Calculated properties

GW (G0W0@r2SCAN) predicts that Ca5MgSTe5 (Cm) (+0.75% (100) biaxial strain) has a calculated minimum vertical band gap of 3.574 eV.

PBEsol+DMFT gives CuFe (P4/mmm) a maximum dynamically screened moment of a d shell in the paramagnetic state of 2.080 Bohr magnetons and a max. d-shell μ_inst of 2.475 Bohr magnetons.

r²SCAN gives Se2Sn3Te (P2/m) an enthalpy of formation of -0.34 eV atom⁻¹.

rSCAN predicts that CoMn2Pb (F-43m) has an enthalpy of formation of 0.21 eV atom⁻¹.

HSE06 gives La2Rh4FeP3 (P-4m2) a V/N of 16.8 A^3/atom.

PBEsol predicts that Ba2CuOsO6 (I4/m) has an a of 5.557 Å, a cell parameter along the c axis of 8.535 Å, a mass density of 7.867 g/cc and an average distance from each atom to its closest neighbor of 2.101 Å.

B1WC gives C2HgN2Se2 (C2/m) (at 0.5 GPa) a calculated electronic band gap of 2.86 eV.

In the lab, CSi (R3m) shows a band gap of 3.0 eV (15R, indirect). r2SCAN+D4 gives 15R-CSi a calculated electronic band gap of 2.34 eV.

LDA+U gives CrF6Ga (R-3) a direction-averaged hole mass mh (harmonic mean) of 3.625 m₀ and a largest local spin magnetic moment μ_spin of 2.779 Bohr magnetons.

HSE06 gives Pd5SbZn (P4/mmm) a calculated electronic band gap of 0.00 eV.

When unstrained SrBi2O6 (P-31m) is measured, the volume is 15.77 Å³/atom (diffraction). MS1 predicts that SrBi2O6 (P-31m) (+3% uniaxial strain along [11-20]) has a V/N of 16.6 A^3/atom.

r²SCAN gives Hf3O10Sr4 (I4/mmm) (+0.5% (110) biaxial strain) a direction-averaged hole mass mh (harmonic mean) of 1.377 m₀, a strain energy Es of 0.577 meV atom⁻¹ and an average of the two in-plane principal stresses (tension taken as positive) of 1.453 GPa.

rev-vdW-DF2 gives PtTe2 (P63/mmc) an electronic DOS in a window of about ±0.2 eV centered on the Fermi energy of 0.463 states/eV per atom and an energy relative to the 1T phase of 265.3 meV atom⁻¹.

AM05 gives B2In2N3P (Imm2) (remark: doubtful: the gap is so narrow that the bands may be crossed or inverted) a calculated electronic band gap of 0.09 eV.

PBEsol predicts that CoNi2Cu3Al6 (Pm) has an a of 6.497 Å, a b-axis lattice constant of 2.892 Å, a cell parameter along the c axis of 8.196 Å, a mass density of 6.012 g/cc, an average distance from each atom to its closest neighbor of 2.480 Å and a conventional-cell β of 108.5 °.

PET-OMat-S (machine-learned potential) predicts that Hf2Pd9Pt3Sc2 (C2/m) (remark: without LO-TO splitting) has a highest phonon wavenumber at q = 0 (without LO–TO splitting) of 216 1/cm.

PBEsol gives BFe6Ge2 (P-62m) an enthalpy of formation of -0.23 eV atom⁻¹.

AM05 predicts that Al3Co3Ti2 (R-3m) (remark: doubtful: the average over energy may be far from the value at the Fermi level itself, and can even change the other way) has an electronic DOS in a window of about ±0.4 eV centered on the Fermi energy of 0.760 states/eV per atom.

r2SCAN-L gives Pt5SSe8Te (P3m1) (+2% biaxial strain in the (0001) plane, other dimensions held) (remark: doubtful) an electronic DOS in a window of about ±0.4 eV centered on the Fermi energy of 0.291 states/eV per atom.

GW (G0W0@r2SCAN) predicts that AlGaNb2O8 (Cm) (ε_[001] = -0.5%, uniaxial) has a calculated minimum vertical band gap of 5.819 eV.

PBEsol predicts that Br3Cl4Cs4Ge2I (Amm2) has a me* of 0.25 m₀.

LDA gives C10H10Cl2CdN6O2 (P-1) (at 3 GPa) a calculated electronic band gap of 2.14 eV.

HSE06 predicts that Ag2CdGeTe4 (I-42m) has a calculated electronic band gap of 0.53 eV.

HSE06 predicts that RbCuF6 (R-3) has a mass density of 3.394 g/cc, an average distance from each atom to its closest neighbor of 1.917 Å and a cell parameter along the c axis of 7.515 Å.

r²SCAN predicts that SrCaCd4Al4N8 (P1) (remark: doubtful) has a direction-averaged hole mass mh (harmonic mean) of 1.215 m₀.

SevenNet-0 (machine-learned potential) predicts that Fe2NbSi (Fm-3m) has a frequency of the lowest Γ-point optical mode (negative values denote imaginary frequencies) of 136.9 1/cm.

r²SCAN predicts that TaTi2W3Al2 (C2) has a mean distance between the titanium site and the 14 closest atoms of 2.938 Å.

HSE06 predicts that Mg2Y2O5 (P63/mmc) has a me* of 0.44 m₀.

In experiments on unstrained Na2O4Se (orthorhombic, Fddd), the density is 3.213 g/cm³. r²SCAN gives Na2O4Se (Cmcm) (ε_[010] = +0.75%, uniaxial) an a of 5.883 Å, a b-axis lattice constant of 9.262 Å, a cell parameter along the c axis of 7.041 Å, a mass density of 3.271 g/cc, an average distance from each atom to its closest neighbor of 1.839 Å and a minimum first-shell coordination distance d_min of O of 1.644 Å.

MACE-MPA-0 (machine-learned potential) predicts that CoFe14Pt (I4/mmm) has a V/N of 12.2 A^3/atom.

rigid-ion Morse (force field) gives Ba3GeO5 (P-43m) a K0 of 57 GPa.

r²SCAN predicts that AgAlY (Imm2) has a K0 of 81 GPa.